First-principles data

crystal; symmetry; case; theory; remark; result; experimental value
Gd2BiO2; I4/mmm; neutral Bi vacancy, Bi-rich; r2SCAN meta-GGA; -; E_f 1.13 eV; -
BaBi6O4(PO4)4; P-1; (001) surface, ending in Bi over O; r2SCAN meta-GGA; -; out-of-plane displacement of outer bismuth atoms (positive away from the slab centre) -0.31 Å; -
AuGeAs; C2; Te on As's site; r²SCAN with HSE06 band edges; -; "(+/0) defect level above the top of the valence band 0.45 eV; (+/0) defect level below the bottom of the conduction band 0.00 eV"; -
Ga₁.₅In₀.₅O₃; #167; random alloy; r2SCAN meta-GGA; -; "average first-neighbour In–O interatomic distance 2.16 Å; average first-neighbour Ga–O interatomic distance 2.02 Å"; -
As2 Ca1 In2(10-14) surface; #166; In-terminated, with As beneath; r²SCAN+rVV10; -; surface formation energy 0.62 J/m²; -
Hf1 Sb1(110) surface; #198; Sb-terminated, with Hf1 Sb1 beneath; r2SCAN meta-GGA; -; out-of-plane displacement of outer antimony atoms (positive away from the slab centre) 0.06 Å; -
InSb2S4F; C2/m; (20-1) surface, ending in F over In, from the bulk band edges; r²SCAN+rVV10; -; VBM depth below vacuum 6.30 eV; -
Bi3 La1 Se6; #11; Mg_{La} defect; r²SCAN+rVV10 with HSE06 band edges; -; "(+/-) defect level above the top of the valence band 0.32 eV; (+/-) defect level below the bottom of the conduction band 1.25 eV"; -
Se2 Te1 Zn3; #9; F_{Te} defect, Δμ at the growth limit of lowest defect ΔHf; r²SCAN+rVV10 with HSE06 band edges; -; midgap formation energy 1.49 eV; -
chalcopyrite AgAlS₂; #122; -; r2SCAN meta-GGA; -; cell volume per atom 21.2 Å³ per atom; volume 20.80 Å³/atom (diffraction)
Ag1 F12 Ta2(100) surface; #2; F-terminated, with 2 F beneath, from the bulk band edges; HSE06 hybrid DFT; -; conduction band minimum below the vacuum level 7.79 eV; -
BiCuOSe; P4/nmm; (100) surface, ending in BiCuOSe over BiCuOSe, from the bulk band edges; r2SCAN meta-GGA; -; conduction band minimum below the vacuum level 3.69 eV; -
Zr2Co6B; Fm-3m; (110) surface, ending in 2 Co over Zr2Co2B; r2SCAN meta-GGA; -; surface formation energy 2.68 J/m²; -
HgZn2Se3; Cc; Se on Hg's site; DD-RSH-CAM; further charges may be stable; "(2+/+) defect level above the top of the valence band 0.30 eV; (2+/+) defect level below the bottom of the conduction band 1.58 eV; (+/0) defect level above the top of the valence band 0.57 eV; (+/0) defect level below the bottom of the conduction band 1.31 eV; (0/2-) defect level above the top of the valence band 1.74 eV; (0/2-) defect level below the bottom of the conduction band 0.14 eV"; -
As26 Ga27 N1; #1; Hᵢ defect, Δμ at the growth limit of lowest defect ΔHf; r²SCAN with HSE06 band edges; -; midgap formation energy 0.89 eV; -
Cs3 Li1 O16 Ti7; #1; Ce_{Li} defect, Δμ at the growth limit of lowest defect ΔHf; r²SCAN with HSE06 band edges; further charges may be stable; "defect formation energy at the valence band maximum (q = +3) -9.56 eV; defect formation energy at the valence band maximum (q = +2) -6.56 eV; defect formation energy at the valence band maximum (q = +1) -2.18 eV"; -